Calculated properties

DFT (LDA) run on hafnium vanadium oxide HfVO4 (space group Pc) finished: largest spin moment on one atom = 0.955 μB
DFT (r2SCAN) run on Bi2 Ga2 In1 Sb1 (space group P3m1), (0001)-plane biaxial strain: -0.75% finished: strain normal to the (0001) plane = 0.424 %
DFT (PBE) run on cubic cesium lead bromide, uniaxial strain ∥ [110]: +2% finished: energy relative to the unstrained cell = 0.766 meV/atom, uniaxial stress, positive in tension = 0.292 GPa
MACE-MPA-0 (machine-learned potential) run on MgAl2HfO6 (space group P4/mmm) finished: volume = 9.7 Å³ per atom
DFT (LDA) run on t-tellurium, external pressure of 3 GPa finished: volume = 29.2 Å³ per atom; vs expt.: Te (P3221) at ambient pressure: volume = 33.77 Å³/atom (diffraction)
revTPSS run on scandium tantalate (space group P-4m2) finished: calculated smallest direct gap = 2.995 eV
DFT (PBE) run on Ge1 O8 Si1 Sn2 (space group Pmmm) (remark: doubtful: it includes the strain energy of another functional's geometry) finished: formation energy = -1.71 eV per atom
DFT (PBE) run on hafnium titanium niobium nitride HfTi2NbN4 (space group P2/m) finished: lattice constant a = 5.352 Å, lattice constant b = 3.088 Å, lattice constant c = 5.365 Å, density = 8.400 g/cm³, mean distance to the nearest neighbour = 2.168 Å, β of the conventional cell = 109.4 °